γ-tungstia, titanium incorporated on the tungsten sublattice (site 2 of 2), site fraction 1/8; HSE06; theoretical HOMO-LUMO gap: 1.900 eV; cell spin magnetic moment: 2 μB; maximum site-projected spin moment: 0.705 μB
Ga2B3P5 (space group Imm2, orthorhombic), neutral phosphorus vacancy (next to 3 B), 30-site supercell; PBEsol; theoretical HOMO-LUMO gap: 0.000 eV
bandylite (H4CuBO4Cl); HSE06; theoretical HOMO-LUMO gap: 3.564 eV; maximum site-projected spin moment: 0.808 μB
In5GaP4Sb2 (space group Cm, monoclinic), neutral indium vacancy (site 1 of 5), 36-site supercell; r2SCAN+D4; theoretical HOMO-LUMO gap: 0.000 eV
Bi2O2Te (space group I4/mmm), Ge substituting for Te, 1 in 5; optB88-vdW; theoretical HOMO-LUMO gap: 0.059 eV
Ba3YSb3 (barium yttrium antimonide) (space group C2/c, monoclinic), titanium incorporated on the yttrium sublattice, site fraction 1/4; optB88-vdW; theoretical HOMO-LUMO gap: 0.069 eV
Zr2SSe3, phosphorus incorporated on the selenium sublattice (site 3 of 3) in a sheet, site fraction 1/18; HSE06; theoretical HOMO-LUMO gap: 0.000 eV
MgZn3Si2O8 (space group Imm2), neutral Si-on-Zn antisite (4-fold site), 28-atom cell; DD-r2SCANH; theoretical HOMO-LUMO gap: 3.100 eV
Cd3Hg2S4Te (space group Imm2), neutral Li interstitial, 30-atom cell; LDA; theoretical HOMO-LUMO gap: 0.000 eV
rock-salt SnTe (space group Fm-3m), S substituting for Te, 12.5% S; PBEsol (remark: doubtful: the cells may differ in a second way, such as a distortion that only some of them made, so their differences needn't come from the stated change); theoretical HOMO-LUMO gap: 0.000 eV
dipotassium hexafluorozirconate (K2ZrF6) (space group C2/c, monoclinic), neutral zirconium vacancy, 54-site supercell; r2SCAN; theoretical HOMO-LUMO gap: 1.997 eV
SrLa2SnO6 (strontium lanthanum tin oxide) (space group R3, rhombohedral), cerium incorporated on the lanthanum sublattice (site 2 of 2), site fraction 1/8; HSE06; theoretical HOMO-LUMO gap: 2.653 eV; cell spin magnetic moment: 1 μB; maximum site-projected spin moment: 0.976 μB
Cd2GeAs4 (space group Pnma, orthorhombic), bismuth incorporated on the cadmium sublattice, site fraction 1/8; HSE06; theoretical HOMO-LUMO gap: 0.000 eV
La3NPSb (space group P21/m), Ce substituting for La (16-fold site), 1 in 12; HSE06; theoretical HOMO-LUMO gap: 0.000 eV
SrCaSn2Te4 (space group P2/m), Ga substituting for Sn (site 1 of 2), 1 in 8; HSE06; theoretical HOMO-LUMO gap: 0.000 eV
Ca2Zn2As3 (calcium zinc arsenide) (space group P-1, triclinic); PBEsol; theoretical HOMO-LUMO gap: 0.161 eV
Ba2CuSi2O7 (space group P-42_1m, tetragonal), bismuth incorporated on the silicon sublattice, site fraction 1/8; HSE06; theoretical HOMO-LUMO gap: 2.026 eV; cell spin magnetic moment: 5 μB; maximum site-projected spin moment: 0.783 μB
YAgZrS4 (yttrium silver zirconium sulfide) (space group Imma, orthorhombic), arsenic incorporated on the sulfur sublattice (next to 1 Ag, 2 Y and 1 Zr), site fraction 1/16; PBEsol; theoretical HOMO-LUMO gap: 0.000 eV
CaV2O5 (space group Pmmn), In substituting for V, 1 in 8; HSE03 (remark: not the ground state); theoretical HOMO-LUMO gap: 1.566 eV; cell spin magnetic moment: 6 μB; maximum site-projected spin moment: 1.008 μB
lithium tetrathiophosphate (Li3PS4) (space group Pmn2_1, orthorhombic), bromine incorporated on the sulfur sublattice (site 2 of 3), site fraction 1/16; rMS-RPBEl; theoretical HOMO-LUMO gap: 1.053 eV
NaAlPO4F (space group C2/c, monoclinic), neutral fluorine vacancy, 48-site supercell; DSH; theoretical HOMO-LUMO gap: 4.427 eV; cell spin magnetic moment: 1 μB; maximum site-projected spin moment: 0.048 μB
epsilon-FeSi (space group P213), Na substituting for Fe, 1 in 16; r2SCAN (remark: doubtful: the moment doesn't fit the electron count, so bands are partly filled on this k-mesh); theoretical HOMO-LUMO gap: 0.000 eV
ScNi2B (scandium nickel boride) (space group P3_212, trigonal), iron incorporated on the nickel sublattice, site fraction 1/18; HSE06 (remark: doubtful: the cell isn't fully relaxed); theoretical HOMO-LUMO gap: 0.000 eV
InGa7P2As6 (space group Cm, monoclinic), antimony incorporated on the arsenic sublattice (site 3 of 6), site fraction 1/12; optB88-vdW; theoretical HOMO-LUMO gap: 0.153 eV
CdIn4As4Se (space group R3m), Ge substituting for As (site 1 of 4), 1 in 16; r2SCAN (remark: doubtful: the moment doesn't fit the electron count, so bands are partly filled on this k-mesh); theoretical HOMO-LUMO gap: 0.000 eV
Pt5S8Se2 (space group P-3m1, trigonal), phosphorus incorporated on the sulfur sublattice (site 1 of 4), site fraction 1/24; rVV10; theoretical HOMO-LUMO gap: 0.000 eV
Sr2CoGe2O7 (space group P-421m); HSE06; theoretical HOMO-LUMO gap: 3.204 eV; maximum site-projected spin moment: 2.671 μB [experiment: ordered moment = 2.81 μB (for Co, 2.5 K, neutron powder diffraction)]
Ga4NP3 (space group R3m), Sb substituting for P (site 2 of 3), 1 in 12; LDA; theoretical HOMO-LUMO gap: 0.000 eV
B20 CoSi (space group P213), Bi substituting for Co, 1 in 16; HSE06; theoretical HOMO-LUMO gap: 0.000 eV
anatase titanium(IV) oxide (space group I4_1/amd, tetragonal), silver incorporated on the titanium sublattice, site fraction 1/10; HSE06; theoretical HOMO-LUMO gap: 1.645 eV; cell spin magnetic moment: 1 μB; maximum site-projected spin moment: 0.377 μB
TiS2 (space group I41/amd); MS-B86bl; theoretical HOMO-LUMO gap: 0.000 eV
Sc6AlN7 (scandium aluminum nitride) (space group R-3, rhombohedral), neutral nitrogen interstitial, 28-site supercell; PBEsol; theoretical HOMO-LUMO gap: 0.000 eV